- IrPb2 intermetallic [No. 225]: BEEF-vdW computed band gap 0.0 eV
- AlNaSiO4 [No. 82]: SevenNet-l3i5 (machine-learned potential) lowest Γ-point phonon frequency excluding acoustic modes (imaginary reported as negative) 127.4 cm-1
- Ti3ZrNb2GeSi2 [Amm2]: hybrid DFT (HSE06) computed band gap 0.0 eV
- H4CrO2Cl2 [No. 12], spins 120° spiral: DFT (LDA) magnetization M 0.0 μB per atom
- Pt4Cu2InGa [I4/mmm]: LAK electronic DOS in a window of about ±0.2 eV centered on the Fermi energy 0.242 states/eV per atom
- SnHf2S4Se2 [No. 156]: r²SCAN+D3(BJ) E_f -1.4 eV/atom
- Ta4RhFe3 intermetallic [No. 123]: DFT (r2SCAN) electronic DOS in a window of about ±0.2 eV centered on the Fermi energy 0.788 states/eV per atom, spin polarization ratio near the Fermi energy 37.76 %, largest local spin magnetic moment μ_spin 1.918 μB
- lithium metaaluminate [No. 39]: MS1 (remark: doubtful: it includes the strain energy of another functional's geometry) E_f -2.8 eV/atom; vs experiment: LiAlO2 (γ, P41212): formation enthalpy = -1188.7 kJ/mol, or -3.0799 eV/atom (298.15 K, solution calorimetry)
- Co3RuNi4Si4 [Pm]: DFT (PBEsol) magnetization M 0.1 μB per atom
- Ag8Sn3 [C2/m]: SevenNet-0 (machine-learned potential) B0 68 GPa
- Ti2Pd5Cu [I4/mmm]: DFT (r2SCAN) magnetization M 0.1 μB per atom
- CrHf2Pd intermetallic [No. 225]: DFT (LDA) electronic DOS in a window of about ±0.2 eV centered on the Fermi energy 0.709 states/eV per atom
- PtPd3Ni4 [I4/mmm]: EAM (force field) single-crystal elastic constant C44 84.71 GPa, Hill-averaged Poisson ratio 0.358, polycrystalline P-wave velocity 4.473 km/s, transverse sound velocity vt of the polycrystalline aggregate 2.101 km/s, elastic-constant Debye temperature TD 299.9 K
- rhombohedral barium bismuth oxide [No. 148]: hybrid DFT (HSE06) computed band gap 1.0 eV
- C10H8N2O2S [No. 2]: SevenNet-l3i5+D3(BJ) (machine-learned potential) volume 10 Å³/atom; vs experiment: volume = 10.55 Å³/atom (100 K, diffraction)
- iridium cobalt nickel silicide (IrCoNiSi6) [No. 44]: MACE-MPA-0 (machine-learned potential) lowest Γ-point phonon frequency excluding acoustic modes (imaginary reported as negative) 93.46 cm-1